Computed values

Within vdW-DF, a (110)-oriented Hf1 S4 Sn1 surface (space group Imma) (10.3 Å thick film) is found to have an ionization potential of 6.1 eV. Within DFT-PBEsol, LaRhO3 (space group Pnma) is found to have a lattice constant a of 5.769 Å, a lattice constant b of 7.833 Å and a lattice constant c of 5.425 Å. Measurements on it find a = 5.7, b = 7.897, c = 5.524 Å (294 K, diffraction, on the paper's own axes). Within DFT-PBEsol, a (100)-oriented ordered NiGe0.5Si0.5 surface (space group Pmn2_1) (10.1 Å thick film) is found to have a surface energy of 1.9 J/m2. O substituting for N (site 3 of 4) in α-Si3N4 (space group P31c) (1 in 16) was studied in DFT (r2SCAN) (remark: doubtful: it includes the strain energy of another functional's geometry), where its substitution energy equals 1.2 eV. Within DFT-PBEsol, the point defect Sb(Ti) (3-fold site) in sodium bismuth titanate (space group R3) (1-in-8 replacement) is found to have a substitution energy of 6.4 eV. Within DFT-PBE, a (110)-oriented chalcopyrite-type zinc germanium phosphide surface (5.8 Å thick film) is found to have a mean distance to the nearest neighbour of 2.316 Å, a distance between the film's outermost nuclei of 4.495 Å and a shortest distance between two atoms of 2.238 Å. A (100) slab of zirconia (ca. 10 Å thick) was studied in revPBE, where its ionization potential equals 7.0 eV. Ga4 N1 P3 (space group P-43m) was studied in PET-MAD-S 1.6+D3(BJ) (machine-learned potential), where its energy of mixing from GaN and GaP in the F-43m structure equals 164.2 meV/atom.